Computed values

Within r²SCAN+D3(BJ), delafossite silver aluminate (R3̄m, #166) is found to have a volume of 10.9 Å³ per atom. As measured, AgAlO2 (P63/mmc) has a volume of 11.09 Å³/atom (diffraction).
Within PBEsol+U, orthorhombic HgMg₃S₃Se (Amm2, #38) (lattice parameters set to Cd₃HgS₃Se values) is found to have a hole mass (harmonic mean over directions) of 0.424 m_e.